Task: estimate the HSE12 result for the (100) facet of Mg1 O2 Zn1 (space group No. 51) (10.6 Å film).
Answer: calculated direct band gap 4.535 eV
In the lab, Mg1 O2 Zn1 (alloy, P63mc) shows a band gap of 4.5 eV (film).

Q: What does GGA-PBEsol give for the (101) surface of BaAg4Zn4 (space group I4/m) (8.1 Å film) (remark: doubtful: the cell, or its vacuum, may be too small for this result)?
A: The surface energy γ is 0.89 J m⁻².

Task: estimate the SCAN+rVV10 result for Sc substituting for Pd in L12 PdCu3 (space group Pm-3m) (1 in 8).
Answer: N(E) within ~0.4 eV of E_F 0.350 states/eV per atom

Q: What does HSE06 give for a W_Ta center in Ta₂GaC MAX phase (1 in 16)?
A: The N(E) within ~0.4 eV of E_F is 0.288 states/eV per atom.

Q: What does r²SCAN give for a Na_Ba center in Ruddlesden-Popper Ba₂SnO₄ (space group No. 139) (1 in 10)?
A: The lattice parameter along the a axis is 4.155 Å, the unit-cell edge length c is 13.25 Å, the average bond length at the dopant site (9 nearest neighbors) is 2.874 Å and the lattice volume change on a per-atom basis is -0.671 %.

Task: estimate the BEEF-vdW result for the (112̄0) facet of Cs1 F6 Li1 Zr1 (space group No. 149) (5.5 Å film).
Answer: calculated band gap E_g 6.56 eV

Q: What does rev-vdW-DF2 give for Hf substituting for Zr (13-fold site) in Zr6Sn2O (space group P4/mnc) (1 in 24) (remark: doubtful: it includes the strain energy of another functional's geometry)?
A: The ΔE_sub is 0.29 eV.

Q: What does SevenNet-l3i5 (machine-learned potential) give for Co1 Ge3 Hf3 Pt2 (space group No. 38)?
A: The bulk modulus K is 173 GPa.

Task: estimate the r²SCAN result for a neutral V_Mg center in Ga5 Hf1 Mg2 (space group No. 2) (32-atom cell).
Answer: N(E) within ~0.4 eV of E_F 0.334 states/eV per atom

Task: estimate the HISS result for Co4 Cu1 Ta1 (space group No. 216) (remark: doubtful: the run may have ended in a false, metastable or unconverged electronic or spin state).
Answer: N(E) within ~0.4 eV of E_F 0.422 states/eV per atom, spin polarization near the Fermi level -33.35 % and highest spin magnetic moment among all atomic sites 1.875 μB

Q: What does HSE06+D3(BJ) give for a nanosheet of Mo2 Nb1 S2 Se4 (space group No. 8) (2 layers)?
A: The workfunction is 5.80 eV.

Task: estimate the PET-OMat-S+D3(BJ) (machine-learned potential) result for a neutral Zr_Hf center (site 2 of 4) in Hf4 S1 Se9 Zr1 (space group No. 156) (45-atom cell, from the pure elements).
Answer: defect formation energy -0.01 eV